At the r²SCAN level, W2N (space group R-3m) shows an energy of formation of -0.13 eV per atom. As measured, W2N (Fm-3m) has a formation enthalpy of -17 kcal/mol (298 K). According to GGA-PBE, 4H-SiC (space group P63mc) (-1.5% biaxial strain in the (0001) plane) has a lowest optical phonon at the zone centre (negative if imaginary) of 190.5 cm⁻¹ and a mean electronic relative permittivity of 7.071. In experiments on unstrained SiC (4-layer polytype, P63mc), the electronic permittivity is 6.78 (along c, fit to measured refractive indices). At the r2SCAN+D3(BJ) level, ZrHfSe2Te2 (space group P2/m) (-2.4% uniaxial strain along [001]) shows a lattice constant a of 6.608 Å, a lattice constant b of 3.894 Å, a lattice constant c of 6.531 Å, a density of 6.761 g/cm³, a mean distance to the nearest neighbour of 2.734 Å and a shortest distance from Te to its first shell of neighbours of 2.875 Å. At the GGA-PBE level, ScAlN2 (space group R-3m) shows a density of 4.148 g/cm³, a mean distance to the nearest neighbour of 2.138 Å, a lattice constant a of 3.049 Å, a lattice constant c of 29.81 Å and a mean distance from the Al site to its 6 nearest neighbours of 2.103 Å. According to r²SCAN, AgScSe2 (space group P212121) has a density of 5.765 g/cm³, a mean distance to the nearest neighbour of 2.698 Å, a lattice constant a of 3.996 Å, a lattice constant b of 6.773 Å, a lattice constant c of 13.23 Å and a mean distance from the Sc site to its 6 nearest neighbours of 2.736 Å. In the lab, it shows a density of 5.33 g/cm³ (orthorhombic, AgErSe2 type, X-ray density). At the GGA-PBEsol level, a nanosheet of NiO (on the lattice of SnO) shows a calculated band gap of 0.00 eV. At the r²SCAN level, orthorhombic perovskite CoNaF3 shows a largest spin moment on one atom of 2.740 μB. Experimentally, CoNaF3 (Pnma) has an ordered moment of 3.4 μB (for Co, 4.2 K). According to r2SCAN+rVV10, NiAgPCl (space group R3m) (remark: doubtful: the average over energy may be far from the value at the Fermi level itself, and can even change the other way) has a density of states within about 0.2 eV of the Fermi level of 0.618 states/eV per atom.